Simulation summary

[r²SCAN] Li₂SrNb₂O₇ (Cmcm, orthorhombic), uniaxial strain ε = -1.5% along [010]: theoretical energy gap = 2.25 eV
[r²SCAN] InGaTe₂ (R3̄m, rhombohedral): theoretical energy gap = 0.00 eV
[HSE06] AlScSi₂O₇ (C2, monoclinic): theoretical energy gap = 6.69 eV
[HSE06@PBE] CdZnS₂ (Pmc2₁, orthorhombic): theoretical energy gap = 2.44 eV
[r²SCAN+rVV10] Sr₂MnFeO₆ (P4/mmm, tetragonal): theoretical energy gap = 0.00 eV
[r²SCAN] Mo₂PtCo (P3m1, trigonal): theoretical energy gap = 0.00 eV
[WC] Ba₂CrVS₆ (P3̄m1, trigonal): theoretical energy gap = 0.00 eV
[LAK] MoN (P6₃/mmc, hexagonal), shear strain of +5.4% between the [11̄00] and [0001] directions: theoretical energy gap = 0.00 eV; vs lab value: unstrained MoN (P63mc): band gap = 0 eV (a metal, no gap)
[r²SCAN0] CrF2 (P21/c): theoretical energy gap = 5.03 eV
[HSEsol] tetragonal LaOF (P4/nmm, tetragonal): theoretical energy gap = 6.09 eV
[GW (G0W0@PBE)] GaAlN₂ (P3m1, trigonal): theoretical energy gap = 4.30 eV
[r²SCAN] Ga₅As₄Sb (R3m, rhombohedral): theoretical energy gap = 0.00 eV
[HSE06@PBE] InS (R3m): theoretical energy gap = 1.35 eV; vs lab value: InS (Pnnm): band gap = 1.9 eV (single crystal, 300 K, optical measurements)
[rVV10] In₈WSSe₆ (P3m1, trigonal), P = 1 GPa: theoretical energy gap = 0.00 eV
[r²SCAN] ZnGeTe₂ (P4/mmm, tetragonal), lattice fixed to that of ZnCdTe₂: theoretical energy gap = 0.00 eV
[GGA-PBEsol] Ru₅PdGe₂Si (Amm2, orthorhombic): theoretical energy gap = 0.00 eV
[LDA] In₅AlP₄As₂ (P3m1, trigonal), under biaxial strain of -3% in the (0001) plane: theoretical energy gap = 0.19 eV
[PBE0@PBE] alpha-Si₃N₄ (P31c, trigonal), uniaxial strain ε = +1.6% along [0001]: theoretical energy gap = 7.02 eV; vs lab value: unstrained Si3N4 (P31c): optical gap = 5.6 eV (powder, diffuse reflectance edge)
[PW91] Ga₂SeS, sheet: theoretical energy gap = 2.30 eV
[LDA] SnZnTe2 (I4/mcm): theoretical energy gap = 0.00 eV
[HSE06@PBE] NaTaN2 (R-3m), +4.5% biaxial strain in the (0001) plane, other dimensions held: theoretical energy gap = 2.60 eV
[HSE06@PBE] Pb₂BiNbO₆ (I4/m, tetragonal): theoretical energy gap = 2.24 eV
[HSE06@PBE] In₃AlN₄ (Cm, monoclinic): theoretical energy gap = 1.35 eV
[r²SCAN] ZrSSe, sheet: theoretical energy gap = 1.12 eV
[HSE06@PBE] SnZnS₂ (P6̄m2, hexagonal), lattice fixed to that of PbZnS₂: theoretical energy gap = 1.25 eV
[GGA-PBE] InP (R-3m): theoretical energy gap = 0.44 eV; vs lab value: InP (sphalerite, F-43m): band gap = 1.35 eV (at Γ)
[HSE06@PBE] SiO₂ (C2/c, monoclinic), uniaxial strain ε = -0.75% along [100]: theoretical energy gap = 7.65 eV; vs lab value: unstrained SiO2 (phase not stated): band gap = 9.0 eV (indirect)
[GGA-PBE] CuCoSeTe, sheet: theoretical energy gap = 0.00 eV
[HSE06@PBE] In₂SeS (P6₃mc, hexagonal): theoretical energy gap = 1.22 eV
[GGA-PBEsol] InGaAl2N4 (Cm), +2.4% uniaxial strain along [010]: theoretical energy gap = 1.85 eV
[GGA-PBE] ZrSiO4 (Imm2): theoretical energy gap = 4.87 eV; vs lab value: ZrSiO4 (phase not stated): band gap = 6.5 eV
[GGA-PBEsol] ZnSiO₃ (R32, rhombohedral), under biaxial strain of +2% in the (0001) plane: theoretical energy gap = 2.89 eV